Computed values

formula  space group  system  experiment  theory  theoretical band-gap energy [eV]
La2Al2Se  R-3m  -  -  HSE06  0.00
HfNiGe(100) surface  Pnma, No. 62  6.4 Å film  -  HSE06  0.00
LaFeSn$_{3}$(100) surface  I4mm, No. 107  7.0 Å film  -  PBEsol  0.00
Ba$_{2}$MgH$_{6}$(111) surface  Fm$\bar{3}$m, No. 225  9.2 Å film  -  HSE06  3.61
BaO$_{3}$  Aea2, No. 41  -  -  DD-PBE0  5.92
Cs2CeI6  P-3m1  -  -  HSE06  1.92
KCO2H  Cmcm  -  -  r2SCAN  4.79
HfZrVS$_{6}$  Cm, No. 8  2D sheet, 2 layers  -  r2SCAN+D3(BJ)-ATM  0.17
TbB2  P6/mmm  -  -  HSE06  0.00
antimony phosphide  R3m, No. 160  2D sheet, 3 layers  -  TPSS  0.00
ScHfTaO$_{6}$  P4$_{2}$nm, No. 102  -  -  PBEsol  3.47
V5Ru6Si  Cmmm  (010) surface, 6.3 Å film  -  HSE06  0.00
BaSbO$_{3}$  C2/m, No. 12  -  BaSbO3 (breathing-distorted cubic perovskite, Fm-3m): smallest direct gap = 2.54 eV (powder, 300 K, diffuse reflectance spectroscopy)  HSE06  1.40
rhombohedral tungsten disulfide  -  2D sheet, 3 layers  WS2 (R3m): optical gap = 1.95 eV (film, 1 layer, 295 K, micro-photoluminescence peak)  HSEsol  1.69
V$_{5}$Al$_{3}$(100) surface  I$\bar{4}$m2, No. 119  7.4 Å film  -  WC  0.00
Hf$_{6}$CuZn$_{5}$(001) surface  Immm, No. 71  13.8 Å film  -  PBEsol  0.00
Cd$_{2}$HgTe$_{3}$  Cmc2$_{1}$, No. 36  -  -  PBEsol  0.20
Ta$_{2}$NbW$_{3}$Mo$_{6}$(001) surface  Immm, No. 71  20.1 Å film  -  HSEsol  0.00
HfSnSe$_{4}$  P2$_{1}$/m, No. 11  2D sheet, 2 layers  -  GLLB-SC  1.36
Ba$_{3}$Pd$_{2}$Ga$_{2}$(100) surface  Immm, No. 71  8.7 Å film  -  PBEsol  0.00
HfAgGe$_{2}$(100) surface  P4/nmm, No. 129  7.7 Å film  -  TASK  0.00
AgSn$_{2}$Bi(001) surface  Cmcm, No. 63  4.3 Å film  -  LDA  0.00
MgHgS$_{2}$(100) surface  Pna2$_{1}$, No. 33  14.2 Å film  -  r2SCAN  1.97
Ca$_{2}$Mg$_{3}$Y(110) surface  P4/mmm, No. 123  5.4 Å film  -  HISS  0.00